Computed values

monoclinic In2Sb2SeTe5 in Cm / PET-OMAD-S (machine-learned potential) / compression modulus 35 GPa
2H-tungsten diselenide / optB88-vdW / compression modulus 48 GPa; vs lab value: bulk modulus = 72 GPa
orthorhombic NbMoAl6 in Cmmm / r²SCAN / compression modulus 144 GPa
hexagonal actinium nitride in P63mc / MACE-MPA-0 (machine-learned potential) / compression modulus 57 GPa
NaLiAl2O4 in Pc / MACE-MPA-0 (machine-learned potential) / compression modulus 71 GPa
tetragonal PbSrHf2O6 in P4/mmm / SevenNet-0 (machine-learned potential) / compression modulus 167 GPa
Y3InN4 in R-3m / LDA / compression modulus 183 GPa
cubic ordered AlP0.5As0.5 in P213 / GGA-PBE / compression modulus 72 GPa
tetragonal CdHgSnS4 in I-4 / PET-OMat-S (machine-learned potential) / compression modulus 27 GPa
orthorhombic NbTiGe2 in Cmmm / PET-OMAD-S (machine-learned potential) / compression modulus 136 GPa
trigonal RuCoVSi6 in P3m1 / PET-OMat-S (machine-learned potential) / compression modulus 143 GPa
monoclinic WTi2Se6 in C2/m / GFN1-xTB (tight binding) (remark: doubtful: it relaxed to a cell whose proportions differ from the given one's by over 8%) / compression modulus 46 GPa
Sr2ZrNbO6 in P4/mmm / SevenNet-0 (machine-learned potential) / compression modulus 157 GPa
trigonal SiSSe in P3m1 / PBE+D3(BJ) / compression modulus 45 GPa
MnBr2 in P-3m1 / rev-vdW-DF2 (remark: not the ground state) / compression modulus 22 GPa; vs lab value: bulk modulus = 18.7 GPa
monoclinic Si5Ge7 in Cm / GFN1-xTB (tight binding) / compression modulus 77 GPa
α-bismuth selenide / revPBE+D3(BJ) / compression modulus 48 GPa; vs lab value: bulk modulus = 53 GPa (rhombohedral tetradymite, 300 K, high-pressure powder XRD)
tetragonal NaLaBi in I4/mmm / MACE-MPA-0 (machine-learned potential) / compression modulus 24 GPa
orthorhombic ordered PtGe0.5Si0.5 in Pmc21 / MACE-MPA-0 (machine-learned potential) / compression modulus 166 GPa
B1 indium phosphide / GFN1-xTB (tight binding) / compression modulus 101 GPa; vs lab value: bulk modulus = 130 GPa (NaCl, high-pressure phase, extrapolated to zero pressure, ADXD)
monoclinic Sc3Ga3AlN7 in Cm / PET-MAD-S 1.6 (machine-learned potential) / compression modulus 218 GPa
monoclinic SnGe5Te6 in Pm / PET-MAD-S 1.6 (machine-learned potential) / compression modulus 28 GPa
hexagonal HfMoN2 in P-6m2 / PET-OMat-S (machine-learned potential) / compression modulus 250 GPa
tetragonal ordered In0.8Ga0.2Bi in I-4m2 / GGA-PBE / compression modulus 31 GPa